DFT results

r²SCAN gives the Si5C3Ge2(100) surface (C2) (15.3 Å slab) (remark: doubtful: it includes the strain energy of another functional's geometry) a surface formation energy of 1.8 J/m^2.

PBE gives the YSc(11-20) surface (P-6m2) (10.3 Å slab) an electronic DOS in a window of about ±0.2 eV centered on the Fermi energy of 2.003 states/eV per atom.

PBEsol predicts that B20 NiSi (P213) has a cell volume per atom of 11 Å^3/atom. When NiSi (Pnma) is measured, the volume is 12.15 Å³/atom (diffraction).

LDA predicts that a neutral In vacancy in InGa2P3 (I-4m2) (30-atom cell, from the pure elements) (remark: doubtful: it includes the strain energy of another functional's geometry) has a defect formation enthalpy ΔHf of 3.9 eV.